First-principles data

- aluminum nitride, +1% [11-20] uniaxial strain: mBJ hole mass (harmonic mean over directions) 0.746 m_e
- niccolite (nickel arsenide), +0.75% [0001] uniaxial strain: DFT-PBEsol density of states within about 0.2 eV of the Fermi level 0.541 states/eV per atom, mean Fermi velocity 5.851 10⁵ m/s, Drude plasma energy (mean over directions) 6.579 eV, Drude plasma energy (in the basal plane) 6.542 eV, Drude plasma energy (along c) 6.652 eV, resistivity times mean free path, ρλ (mean over directions) 8.119 10⁻¹⁶ Ω m²
- K2NiF4-type strontium orthotitanate, biaxially strained by -1% in the (001) plane: DFT (r2SCAN) volume 13.5 Å³/atom [experiment: unstrained Sr2TiO4 (I4/mmm): volume 13.58 Å³/atom (diffraction)]
- Cu3Pt in Pm-3m, cubic: DFT-PBEsol formation energy -0.13 eV/atom [experiment: formation enthalpy -43.19 kJ/mol (powder, direct synthesis calorimetry)]
- VCoSi in F-43m, cubic: PET-OMAD-S (machine-learned potential) shear modulus (Hill average) 102.3 GPa, Young's modulus (Hill average) 261.4 GPa, elastic constant C11 330.1 GPa, elastic constant C12 128.5 GPa, elastic constant C44 103.4 GPa, Poisson's ratio (Hill average) 0.277
- Ag2InGa in P4/mmm, on the lattice of Ag2InSn: DFT (r2SCAN) calculated band gap 0.00 eV
- CsCl-type cesium bromide: DFT-PBEsol lattice constant a 4.247 Å, density 4.615 g/cm³, mean distance to the nearest neighbour 3.677 Å, mean distance from Br to its 8 nearest neighbours 3.678 Å [experiment: a = 4.29 Å (CsCl type (B2), 298 K), density 4.43 g/cm³ (CsCl type)]
- metallic lithium in Im-3m, cubic, relaxed from bcc: PET-OMAD-S (machine-learned potential) volume 20.2 Å³/atom [experiment: volume 21.05 Å³/atom (20 K, diffraction)]
- lithium calcium silicate in I-42m, tetragonal: HSE06@PBE calculated band gap 7.24 eV
- bcc barium metal, pressurized to 3 GPa: DFT-PBE (remark: doubtful) density of states within about 0.2 eV of the Fermi level 1.124 states/eV per atom
- MgZnSSe in Pmm2, orthorhombic, biaxially strained by +1.6% in the (010) plane: DFT-PBEsol longest distance from Se to its first shell of neighbours 2.560 Å, strain normal to the (010) plane -1.299 %
- Sr4S3O in Pm-3m, cubic: DFT-PBEsol density 3.890 g/cm³, mean distance to the nearest neighbour 2.912 Å, lattice constant a 5.824 Å, mean distance from O to its 6 nearest neighbours 2.912 Å, mean distance from S to its 6 nearest neighbours 2.912 Å